Computed values

Compound  Symmetry  Theory  Remark  Result  lab value
orthorhombic V$_2$SiO$_4$  Pnma, #62  HSE06  -  theoretical E$_g$^dir 3.13 eV  -
Cu2Ni3S4  R-3m  r²SCAN+rVV10  the magnetic order is undecided  maximum local moment m$_{max}$ 0.22 μB; volume magnetization μ$_{0M}$ 0.00 T; modulus of the electron spin polarization P(E$_F$) 0.00 %; energetic preference for ferromagnetism over the lowest-lying alternative ordering -2 meV per magnetic atom  -
trippkeite (copper(II) metaarsenite)  -  HSE06+D3  the magnetic order is undecided  maximum local moment m$_{max}$ 0.76 μB; volume magnetization μ$_{0M}$ 0.12 T; energetic preference for ferromagnetism over the lowest-lying alternative ordering 0.0 meV per magnetic atom  net moment 0.15 μB/atom (at 1.85 K, by SQUID magnetometry, on randomly oriented crystals)
monoclinic SrCa$_2$In$_2$N$_4$  P2$_1$/m, #11  r²SCAN  -  crystallographic density D$_x$ 4.91 g/cm³; ΔE vs. competing phases 67 meV/atom; atomisation energy per atom 3.98 eV/atom; Fermi-level density of states 0.03 per eV per atom  -